Computed values

compound  space group  system  theory  volume [Å³/atom]  experiment
HfZr₂CN₂  Immm  -  PET-OMat-S (machine-learned potential)  12  -
kotulskite (PdTe)  -  under biaxial strain of +2.4% in the (101̄0) plane  rMS-RPBEl  22  unstrained PdTe (P63/mmc): volume = 21.17 Å³/atom (diffraction)